## rock salt BaTe (space group Fm3̄m, No. 225), -1.5% (110) biaxial strain
PBEsol results
E_strain: 3.842 meV atom⁻¹
half-trace of the in-plane stress tensor (compression negative): -0.954 GPa

## LiLuS₂ (space group R3̄m, No. 166)
PBEsol results
single-crystal elastic constant C13: 25.05 GPa
single-crystal elastic constant C33: 84.45 GPa
single-crystal elastic constant C44: 27.42 GPa
VRH Poisson's ratio: 0.227
longitudinal wave speed cL in a polycrystal: 4.365 km/s
transverse wave speed cT in a polycrystalline solid: 2.593 km/s

## K2MgCl2I2 (space group I4/mmm)
HSE06 results
formation energy from the elements: -1.8 eV/atom

## Al₂SiO₅ (space group Cmcm, No. 63), fixed Al₂TiO₅ cell
DSH results
calculated lowest direct band-gap energy E_dir: 8.294 eV
observed: unstrained Al2SiO5 (Pnma): band gap = 9.1 eV (single crystal, XPS valence edge plus core-level electron energy loss onset)